Calculations on orthorhombic I (Cmce) with PBE (remark: it relaxed far from the starting structure) yield an average volume per atom of 51.5 Å³/atom. In experiments on it, the volume is 41.15 Å³/atom (100 K, diffraction).
With PBE0, we obtain for RhGa<sub>3</sub> (P4<sub>2</sub>/mnm) an average volume per atom of 17.2 Å³/atom. Measurements on RhGa3 (Cmc21) find a volume of 15.56 Å³/atom (diffraction).
With PET-MAD (a learned potential that was trained on r²SCAN), at its own relaxed structure and not DFT's, we obtain for CoSn-type RhPb an average volume per atom of 21.0 Å³/atom. In experiments on RhPb (P6/mmm), the volume is 20.61 Å³/atom (diffraction).
Calculations on Cs<sub>2</sub>SnP<sub>2</sub>Se<sub>6</sub> (P2<sub>1</sub>/c) with optB88-vdW yield an average volume per atom of 33.2 Å³/atom. In the lab, it shows a volume of 32.97 Å³/atom (293 K, diffraction).